Q: What does PW91 give for SnK2Cl6 (Fm-3m) (+2.4% uniaxial strain along [110]) (remark: doubtful)?
A: The orientationally averaged effective hole mass (harmonic average) is 1.647 m_e.

Task: estimate the GLLB-SC result for GaIn2P3 (P3m1) (+0.5% biaxial strain in the (0001) plane).
Answer: orientationally averaged effective hole mass (harmonic average) 0.201 m_e

Task: estimate the LDA result for Na2K2H4SeS3 (Cm) (+2.25% shear strain between [100] and [010]).
Answer: orientationally averaged effective hole mass (harmonic average) 0.795 m_e

Q: What does PBEsol give for Al2ScInO6 (I-42m) (on the lattice of YScAl2O6)?
A: The orientationally averaged effective hole mass (harmonic average) is 0.926 m_e.

Q: What does PBE give for Zn2Mg3O5 (C2/m) (+3% uniaxial strain along [001]) (remark: doubtful)?
A: The orientationally averaged effective hole mass (harmonic average) is 0.993 m_e.

Task: estimate the PBE+U result for SnTi2Pb3O9 (Pm) (-1% biaxial strain in the (001) plane) (remark: doubtful).
Answer: orientationally averaged effective hole mass (harmonic average) 0.568 m_e

Task: estimate the WC result for InSc5N6 (P2/m).
Answer: orientationally averaged effective hole mass (harmonic average) 0.440 m_e

Task: estimate the PBE result for Cu3CsS2 (P-3m1) (-4.5% uniaxial strain along [1-100], other dimensions held).
Answer: orientationally averaged effective hole mass (harmonic average) 0.651 m_e, strain-induced change in total energy 7.002 meV per atom and applied uniaxial stress (σ > 0 for tension) -1.721 GPa

Task: estimate the PBE result for Ti2ZrHfO8 (C222) (remark: doubtful).
Answer: orientationally averaged effective hole mass (harmonic average) 2.737 m_e

Task: estimate the PBE result for Ga2PAs (P3m1).
Answer: orientationally averaged effective hole mass (harmonic average) 0.138 m_e

Q: What does PBEsol give for trigonal Cr2NaK3O8 (remark: doubtful)?
A: The orientationally averaged effective hole mass (harmonic average) is 4.308 m_e.

Task: estimate the PBEsol result for TaK2SbO6 (P4/mmm) (at 4 GPa) (remark: doubtful).
Answer: orientationally averaged effective hole mass (harmonic average) 1.171 m_e

Q: What does PBEsol give for MnO2 (P42nm)?
A: The orientationally averaged effective hole mass (harmonic average) is 1.974 m_e and the largest on-site spin moment is 2.468 Bohr magnetons.
Experiment gives MnO2 (P42/mnm) an ordered moment of 2.34 μB (for Mn).

Q: What does RPBE give for 2H-SiC (P63mc)?
A: The orientationally averaged effective hole mass (harmonic average) is 0.692 m_e.
In experiments on SiC (alpha, wurtzite, P63mc), the hole mass is 1 m_e (300 K).

Task: estimate the PBE result for Zn2HgMgTe4 (P-4m2) (-0.75% uniaxial strain along [100]).
Answer: orientationally averaged effective hole mass (harmonic average) 0.168 m_e, strain-induced change in total energy 0.265 meV per atom and applied uniaxial stress (σ > 0 for tension) -0.352 GPa

Q: What does GLLB-SC give for AlBN2 (P3m1) (-3% biaxial strain in the (0001) plane)?
A: The orientationally averaged effective hole mass (harmonic average) is 1.069 m_e.

Q: What does PBE give for GeO2 (C2221) (-1% biaxial strain in the (001) plane) (remark: doubtful)?
A: The orientationally averaged effective hole mass (harmonic average) is 3.835 m_e.

Task: estimate the LDA result for ZnCd2MgTe4 (Cm) (-0.5% uniaxial strain along [001]).
Answer: orientationally averaged effective hole mass (harmonic average) 0.190 m_e

Q: What does r2SCAN give for cubic TiSrO3 (+1% uniaxial strain along [001]) (remark: doubtful)?
A: The orientationally averaged effective hole mass (harmonic average) is 1.164 m_e.

Q: What does revTPSS give for Pb2ZrSnO6 (P4mm)?
A: The orientationally averaged effective hole mass (harmonic average) is 0.647 m_e.

Task: estimate the optB88-vdW result for WMoTe4 (P-6m2) (remark: doubtful).
Answer: orientationally averaged effective hole mass (harmonic average) 1.288 m_e

Task: estimate the PBEsol result for CdPbSe2 (R-3m) (at 1 GPa) (remark: doubtful: the gap is so narrow that the bands may be inverted).
Answer: orientationally averaged effective hole mass (harmonic average) 0.396 m_e

Q: What does PBEsol give for Al4P2AsSb (R3m) (remark: doubtful: the gap is so narrow that the bands may be inverted)?
A: The orientationally averaged effective hole mass (harmonic average) is 0.272 m_e.

Task: estimate the PW91 result for Ga2HgS4 (Ama2).
Answer: orientationally averaged effective hole mass (harmonic average) 0.472 m_e

Task: estimate the r2SCAN result for GaAl3P4 (Cc).
Answer: orientationally averaged effective hole mass (harmonic average) 0.326 m_e

Task: estimate the GLLB-SC result for SnCdO3 (Pnma).
Answer: orientationally averaged effective hole mass (harmonic average) 2.045 m_e

Task: estimate the PBEsol result for GeSi2N4 (P21/m).
Answer: orientationally averaged effective hole mass (harmonic average) 1.118 m_e

Task: estimate the r2SCAN result for Al2BiLaO6 (P42/mcm) (-3% biaxial strain in the (001) plane, other dimensions held).
Answer: orientationally averaged effective hole mass (harmonic average) 0.612 m_e, strain-induced change in total energy 32.42 meV per atom and average in-plane stress (tensile positive) -16.86 GPa

Q: What does PBEsol give for ZnIn2Te4 (I-4) (at 3 GPa)?
A: The orientationally averaged effective hole mass (harmonic average) is 0.153 m_e.

Q: What does PBEsol give for a free-standing 2D crystal of BiAgPCl (+2% biaxial strain in its plane) (remark: doubtful: the gap is so narrow that the bands may be inverted)?
A: The orientationally averaged effective hole mass (harmonic average) is 0.157 m_e.

Q: What does PBEsol give for BaLi4N2 (I41/amd) (+1% biaxial strain in the (110) plane, other dimensions held) (remark: doubtful)?
A: The orientationally averaged effective hole mass (harmonic average) is 2.064 m_e.

Q: What does PW91 give for InBN2 (P3m1)?
A: The orientationally averaged effective hole mass (harmonic average) is 0.346 m_e.